SnS₂ (space group No. 227), (001) plane strained biaxially by +1%, remaining dimensions unchanged by PBE (remark: without LO-TO splitting) -> highest zone-center phonon 300 cm⁻¹; vs expt.: unstrained SnS2 (P-3m1): highest zone-centre phonon 339 cm⁻¹ (single crystal, room-temperature far-infrared reflectivity)
ScAlO₃ (space group No. 160) by PBE+D3(BJ) (remark: without LO-TO splitting) -> highest zone-center phonon 743 cm⁻¹
Zn₂SeTe (space group No. 156), biaxial ε∥ = +0.75%, (112̄0) plane by PET-OMat-S (machine-learned potential) (remark: without LO-TO splitting) -> highest zone-center phonon 191 cm⁻¹
half-Heusler LiMgP (space group F-43m), +0.5% uniaxial strain along [110] by PBEsol (remark: without LO-TO splitting) -> highest zone-center phonon 348 cm⁻¹
Al₅BP₆ (space group No. 8) by PBEsol (remark: without LO-TO splitting) -> highest zone-center phonon 613 cm⁻¹
zinc blende CdSe (space group No. 216), (111) plane strained biaxially by +1.5%, remaining dimensions unchanged by PBE+D4 (remark: without LO-TO splitting) -> highest zone-center phonon 161 cm⁻¹; vs expt.: unstrained CdSe (zincblende, F-43m): zone-centre TO phonon 169 cm⁻¹ (300 K)
InAlS3 (space group R3c) by MACE-MPA-0 (machine-learned potential) (remark: without LO-TO splitting) -> highest zone-center phonon 329 cm⁻¹
Mo₃Si₃C₅ (space group No. 8) by PET-OMat-S (machine-learned potential) (remark: without LO-TO splitting) -> highest zone-center phonon 826 cm⁻¹
K₂SbNbO₆ (space group No. 123) by SevenNet-0 (machine-learned potential) (remark: without LO-TO splitting) -> highest zone-center phonon 759 cm⁻¹
Zn2SSe (space group P-4m2) by PBEsol (remark: without LO-TO splitting) -> highest zone-center phonon 285 cm⁻¹
clausthalite (PbSe) by PBEsol (remark: without LO-TO splitting) -> highest zone-center phonon 58 cm⁻¹; vs expt.: zone-centre TO phonon 44 cm⁻¹ (300 K)
rock salt HfC (space group No. 225) by PBEsol (remark: without LO-TO splitting) -> highest zone-center phonon 452 cm⁻¹
Ta₂NbCN₂ (space group No. 187) by PET-OMat-S (machine-learned potential) (remark: without LO-TO splitting) -> highest zone-center phonon 656 cm⁻¹
MnCo₃ (space group No. 47) by MEAM (force field) (remark: without LO-TO splitting) -> highest zone-center phonon 246 cm⁻¹
In₃GaTe₂Se₂ (space group No. 156), -3% axial strain in the [11̄00] direction by r²SCAN+rVV10 (remark: without LO-TO splitting) -> highest zone-center phonon 255 cm⁻¹
Ag3Co3Sn2 (space group Pm) by PET-OMat-S (machine-learned potential) (remark: without LO-TO splitting) -> highest zone-center phonon 204 cm⁻¹
CoAl3 (space group P4/mmm), +0.8% biaxial strain in the (001) plane by MEAM (force field) (remark: without LO-TO splitting) -> highest zone-center phonon 339 cm⁻¹
ZrSnS₄ (space group No. 10) by PET-OMAD-S+D3(BJ) (machine-learned potential) (remark: without LO-TO splitting) -> highest zone-center phonon 338 cm⁻¹
BaPbO₂ (space group No. 123) by PBE (remark: without LO-TO splitting) -> highest zone-center phonon 269 cm⁻¹
Ge₂Si (space group No. 12) by PBEsol (remark: without LO-TO splitting) -> highest zone-center phonon 462 cm⁻¹
Sc₄InN₅ (space group No. 12) by PBEsol (remark: without LO-TO splitting) -> highest zone-center phonon 595 cm⁻¹
Ca₃PF₃ (space group No. 221) by PET-MAD-S 1.6 (machine-learned potential) (remark: without LO-TO splitting) -> highest zone-center phonon 410 cm⁻¹
HfSeO, 2D slab by r²SCAN (remark: without LO-TO splitting) -> highest zone-center phonon 465 cm⁻¹
La₂ScAlO₆ (space group No. 123) by PET-OMat-S (machine-learned potential) (remark: without LO-TO splitting) -> highest zone-center phonon 726 cm⁻¹